Task: estimate the HSE12 result for V10NiPt [No. 2].
Answer: volume per atom 12.8 Å3/atom

Task: estimate the DFT (PBEsol) result for GeSiN2O [Cm].
Answer: volume per atom 12.9 Å3/atom

Task: estimate the r2SCAN meta-GGA result for SnSiO4 [I-4].
Answer: volume per atom 17.9 Å3/atom

Task: estimate the r2SCAN meta-GGA result for CuNiZn2 [No. 123].
Answer: volume per atom 12.0 Å3/atom

Q: What does DFT (PBEsol) give for EuIn2O4I [No. 123]?
A: The volume per atom is 17.0 Å3/atom.

Task: estimate the PBEsol+D3 result for Ba3La4O9 [No. 146].
Answer: volume per atom 19.1 Å3/atom

Q: What does PET-MAD-S 1.6 (machine-learned potential) give for Pt3Ag [No. 187]?
A: The volume per atom is 15.8 Å3/atom.
In the lab, Pt3Ag (Pm-3m) shows a volume of 14.83 Å³/atom (diffraction).

Task: estimate the rev-vdW-DF2 result for In2Se2S [No. 8].
Answer: volume per atom 26.9 Å3/atom

Task: estimate the PET-OMat-S (machine-learned potential) result for YSc2AlN4 [R-3m] (+1.6% biaxial strain in the (10-10) plane).
Answer: volume per atom 11.8 Å3/atom

Task: estimate the r2SCAN-L result for AgCuZn2 [No. 139].
Answer: volume per atom 14.4 Å3/atom

Task: estimate the r2SCAN+rVV10 result for BaFeSO6 [No. 149].
Answer: volume per atom 12.4 Å3/atom

Task: estimate the optB88-vdW result for Sc3Te2Se [No. 164] (-4.5% [0001] uniaxial strain).
Answer: volume per atom 23.8 Å3/atom

Task: estimate the HSE06 hybrid DFT result for PtZn2Si [No. 194].
Answer: volume per atom 15.1 Å3/atom

Q: What does r2SCAN meta-GGA give for Ga2Al2N3P [Pmm2]?
A: The volume per atom is 12.8 Å3/atom.

Q: What does N12 give for Cd3Hg2STe4 [R3m]?
A: The volume per atom is 32.9 Å3/atom.

Task: estimate the r2SCAN meta-GGA result for MgHgZn2S4 [R3m].
Answer: volume per atom 21.8 Å3/atom

Task: estimate the DFT (PBEsol) result for CaPb4Se5 [No. 87].
Answer: volume per atom 27.9 Å3/atom

Task: estimate the PBE0+SOC result for BiGaF6 [No. 148] ((11-20) biaxial strain, ε = +1%).
Answer: volume per atom 16.8 Å3/atom

Task: estimate the DFT (PBEsol) result for BeSe [P42/mnm] (-1% uniaxial strain along [001]).
Answer: volume per atom 17.7 Å3/atom

Task: estimate the PET-OMat-S (machine-learned potential) result for Rh3AsP [No. 24].
Answer: volume per atom 14.9 Å3/atom

Task: estimate the PET-OMat-S (machine-learned potential) result for AuAg [No. 166].
Answer: volume per atom 17.8 Å3/atom

Q: What does DFT (PBEsol) give for Zn2Cd2SeTe3 [Amm2]?
A: The volume per atom is 29.4 Å3/atom.

Q: What does MACE-MPA-0 (machine-learned potential) give for InNiSn [No. 129]?
A: The volume per atom is 20.2 Å3/atom.

Task: estimate the GFN1-xTB (tight binding) result for Ga3Al4P7 [I-4m2].
Answer: volume per atom 21.8 Å3/atom